Calculated properties

Crystal	Symmetry	Case	lab value	Functional	Result
AgCdVO4	Pnma	uniaxially strained by -1.2% along [001]	unstrained AgCdVO4 (Pnma): volume = 13.29 Å³/atom (diffraction)	DFT (PBE)	mean atomic volume 13.9 Å³/atom
GaAlP2	Pm	Pm order with 56% unlike pairs	-	DFT (PBEsol)	E − E(Pm order, 44% unlike pairs) 0.554 meV per atom
HfNbO4	Cmmm	-	-	SevenNet-0 (machine-learned potential)	Hill-averaged shear modulus G_H 61.36 GPa; Hill-averaged Young's modulus 167.5 GPa; total-energy difference E − E_R-3m -75.14 meV per atom; Poisson's ratio from the Hill-averaged bulk and shear moduli 0.365; polycrystalline P-wave velocity 6.262 km/s; S-wave velocity of the polycrystalline material 2.885 km/s
Ni3Pt	R-3m	constrained to the Ni3Fe lattice	-	DFT (PBEsol)	average distance from each atom to its closest neighbor 2.386 Å; average distance from the Pt site to its 12 nearest neighbors 2.516 Å